Compound & Space group & Case & measured & Theory & Mean atomic volume [Å3/atom] \\
\hline
AsNOTh$_2$ & Cm, no. 8 & - & - & r2SCAN meta-GGA & 20.0 \\
GeSi & Pmma, no. 51 & - & - & PET-MAD-S 1.6 (machine-learned potential) & 21.4 \\
AlBiO$_3$ & C2/m, no. 12 & - & - & HSE06 hybrid DFT & 12.2 \\
C6H8B2O4 & P-1 & +2.4% biaxial strain in the (010) plane & unstrained C6H8B2O4 (P-1): volume 9.30 Å³/atom (293 K, diffraction) & HSE06+D3 & 9.1 \\
Al$_2$CoPt & P2$_1$, no. 4 & -1.5% uniaxial strain along [100] & - & PET-OMat-S (machine-learned potential) & 13.5 \\
Cd3Hg2Se2Te3 & Cm & +1.6% biaxial strain in the (001) plane & - & Stillinger-Weber (force field) & 32.0 \\
disodium oxide (Na$_2$O) & Fd-3m, no. 227 & +2% biaxial strain in the (111) plane & unstrained Na2O (Fm-3m): volume 14.25 Å³/atom (diffraction) & HSE06 hybrid DFT & 41.4 \\
CoIrZr & Imma, no. 74 & -1.5% biaxial strain in the (010) plane & - & r2SCAN meta-GGA & 14.8 \\
PdSi$_2$Zr$_2$ & Immm, no. 71 & - & - & PET-MAD-S 1.6 (machine-learned potential) & 16.9 \\
CdCo$_2$In$_2$MgNi$_2$ & P-4m2, no. 115 & at 2 GPa & - & SevenNet-l3i5 (machine-learned potential) & 14.8 \\
silver metavanadate (AgVO$_3$) & R-3, no. 148 & - & AgVO3 (C2/c): volume 14.08 Å³/atom (diffraction) & PET-OMat-S (machine-learned potential) & 12.5 \\
CuPd$_2$Sn & P4/mmm, no. 123 & - & - & OFR2 & 15.1 \\